Calculated properties

Task: estimate the GW (G0W0 from r2SCAN) result for monoclinic In2Al3GaAs4P2 (Cm) (under 2 GPa pressure).
Answer: theoretical direct gap E_g,dir 1.570 eV

Q: What does MN15 give for Rb4H2ClBr (P2/m) (at 6 GPa)?
A: The theoretical direct gap E_g,dir is 5.714 eV.

Task: estimate the r2SCANh result for rhombohedral ordered Mg0.5Cd0.5Se0.5Te0.5 (R3m) (under 3 GPa pressure).
Answer: theoretical direct gap E_g,dir 2.130 eV

Task: estimate the DFT-HSE06 result for monoclinic ordered Hg0.5Zn0.5Te0.25S0.75 (Cm).
Answer: theoretical direct gap E_g,dir 0.501 eV

Q: What does B3LYP give for rhombohedral ordered Hg0.25Cd0.75S0.75Se0.25 (R3m) (lattice parameters set to HgZn3S3Se values)?
A: The theoretical direct gap E_g,dir is 1.703 eV.

Task: estimate the DFT-HSE06 result for Sn3Se3S2Te (P1).
Answer: theoretical direct gap E_g,dir 1.324 eV

Q: What does HSE06+D3(BJ) give for monoclinic ZnN2F2 (C2/m) (under 2 GPa pressure)?
A: The theoretical direct gap E_g,dir is 7.525 eV.

Task: estimate the DFT (LDA) result for monoclinic ordered AuScSe0.5S1.5 (Cm).
Answer: theoretical direct gap E_g,dir 1.494 eV

Q: What does r2SCAN+D3(BJ) give for monoclinic NaNbOCl4 (C2)?
A: The theoretical direct gap E_g,dir is 2.782 eV.

Task: estimate the HISS result for Cd3ZnO4 (P-43m) (+0.5% biaxial strain in the (110) plane).
Answer: theoretical direct gap E_g,dir 2.019 eV, ΔE vs. the undeformed cell 0.379 meV per atom and half-trace of the in-plane stress tensor (compression negative) 0.818 GPa
In the lab, unstrained Cd3ZnO4 (alloy, Fm-3m) shows an optical gap of 2.8 eV.

Task: estimate the rVV10 result for hexagonal LaFBr2 (P6_3/mmc) (ε_[11-20] = -0.75%, uniaxial).
Answer: theoretical direct gap E_g,dir 3.358 eV

Q: What does DFT-HSE06 give for orthorhombic ordered In0.75Al0.25P0.25As0.75 (Pmm2)?
A: The theoretical direct gap E_g,dir is 1.031 eV.

Q: What does DFT-HSE06 give for rhombohedral Ag2PbGeCl6 (R3)?
A: The theoretical direct gap E_g,dir is 4.402 eV.

Task: estimate the DD-r2SCANH result for tetragonal SrBr2 (P4_2/mnm) (lattice parameters set to CaBr2 values).
Answer: theoretical direct gap E_g,dir 7.498 eV

Task: estimate the DSH result for monoclinic ordered BeSnP0.5As1.5 (C2) (biaxially strained by -1.5% in the (001) plane).
Answer: theoretical direct gap E_g,dir 1.441 eV

Q: What does r2SCANh give for trigonal CsLaPbF6 (P3)?
A: The theoretical direct gap E_g,dir is 6.612 eV.